Q: What does r2SCAN meta-GGA give for Zr₂CuAs₄ in P4̄m2?
A: The calculated band gap is 0.00 eV.

Task: estimate the MACE-MPA-0 (machine-learned potential) result for Hf₂Cu in P4/mmm.
Answer: volume 18.7 Å³ per atom
In experiments on Hf2Cu (I4/mmm), the volume is 18.64 Å³/atom (diffraction).

Q: What does DFT (PBEsol) give for ZrV₃B₄ in Pmm2?
A: The density of states within about 0.2 eV of the Fermi level is 0.323 states/eV per atom, the shear modulus (Hill average) is 192.8 GPa, the Young's modulus (Hill average) is 458.1 GPa, the Poisson's ratio (Hill average) is 0.188, the longitudinal speed of sound in a polycrystal is 9.161 km/s and the transverse speed of sound in a polycrystal is 5.678 km/s.

Task: estimate the HSE06 hybrid DFT result for Mg₂Pb₃S₃Se₂ in R3̄m ((101̄0) in-plane biaxial strain of -1%).
Answer: lattice constant a 4.072 Å, lattice constant c 50.14 Å, density 6.457 g/cm³, mean distance to the nearest neighbour 2.799 Å, shortest distance from S to its first shell of neighbours 2.685 Å and longest distance from S to its first shell of neighbours 2.972 Å

Q: What does HSE06 hybrid DFT give for HgAl₂PbBr₄ in C2/m?
A: The calculated band gap is 0.00 eV.

Q: What does DFT (PBEsol) give for NbZnCu4 in F-43m?
A: The volume is 12.8 Å³ per atom.

Q: What does DFT (PBEsol) give for MgHfIrIn in F-43m?
A: The volume is 17.4 Å³ per atom.

Task: estimate the DFT (PBEsol) result for CoRh in Amm2.
Answer: elastic Debye temperature 454.1 K